Calculated properties

isotropic Eliashberg theory in PBEsol gives Ru2LuGe2 (I4/mmm, No. 139) a superconducting critical temperature Tc from the isotropic Eliashberg equations of 0.0 K.

isotropic Eliashberg theory in PBEsol gives LaBaSi4 (I-4m2, No. 119) a superconducting critical temperature Tc from the isotropic Eliashberg equations of 2.1 K.

isotropic Eliashberg theory in r2SCAN predicts that IrMg2H6 (Fm-3m, No. 225) has a superconducting critical temperature Tc from the isotropic Eliashberg equations of 126 K.

isotropic Eliashberg theory in PBEsol gives CuAs (P63/mmc) a superconducting critical temperature Tc from the isotropic Eliashberg equations of 3.5 K.

isotropic Eliashberg theory in PBEsol predicts that Sc3BeAl3Ge2 (P-62m) has a superconducting critical temperature Tc from the isotropic Eliashberg equations of 0.0 K.

isotropic Eliashberg theory in PBEsol predicts that RhLa2Li (Fm-3m, No. 225) has a superconducting critical temperature Tc from the isotropic Eliashberg equations of 6.5 K.

isotropic Eliashberg theory in PBEsol gives ZrP (Fm-3m) a superconducting critical temperature Tc from the isotropic Eliashberg equations of 3.8 K.

isotropic Eliashberg theory in PBEsol predicts that PdH (Fm-3m) has a superconducting critical temperature Tc from the isotropic Eliashberg equations of 36.6 K. When PdH (Fm-3m) is measured, the superconducting temperature is 8.8 K.

isotropic Eliashberg theory in PBEsol gives Al3CuLa (I4mm, No. 107) a superconducting critical temperature Tc from the isotropic Eliashberg equations of 0.0 K.

isotropic Eliashberg theory in PBEsol predicts that Be4RhGe (F-43m, No. 216) has a superconducting critical temperature Tc from the isotropic Eliashberg equations of 0.1 K.

isotropic Eliashberg theory in r2SCAN gives Pd2LiH2 (I4/mmm, No. 139) a superconducting critical temperature Tc from the isotropic Eliashberg equations of 1.4 K.

isotropic Eliashberg theory in PBEsol gives BiLi (P4/mmm, No. 123) a superconducting critical temperature Tc from the isotropic Eliashberg equations of 1.1 K. As measured, it has a superconducting temperature of 2.47 K (α, L1_0).

isotropic Eliashberg theory in r2SCAN predicts that RhBaH8 (Fm-3m, No. 225) has a superconducting critical temperature Tc from the isotropic Eliashberg equations of 52.3 K.

isotropic Eliashberg theory in PBEsol predicts that MoCu2Ga4 (I4/mmm) has a superconducting critical temperature Tc from the isotropic Eliashberg equations of 0.2 K.

isotropic Eliashberg theory in PBEsol predicts that Nb5Zr2 (I4/mmm, No. 139) has a superconducting critical temperature Tc from the isotropic Eliashberg equations of 14.5 K.

isotropic Eliashberg theory in PBEsol predicts that CdPdBa2 (Amm2, No. 38) has a superconducting critical temperature Tc from the isotropic Eliashberg equations of 0.1 K.

isotropic Eliashberg theory in PBEsol predicts that AlPd5I2 (I4/mmm, No. 139) has a superconducting critical temperature Tc from the isotropic Eliashberg equations of 0.0 K.

isotropic Eliashberg theory in PBEsol gives CuHfSiAs (P4/nmm, No. 129) a superconducting critical temperature Tc from the isotropic Eliashberg equations of 0.0 K.

isotropic Eliashberg theory in PBEsol predicts that Cu2Sr (I4_1/amd, No. 141) has a superconducting critical temperature Tc from the isotropic Eliashberg equations of 0.0 K.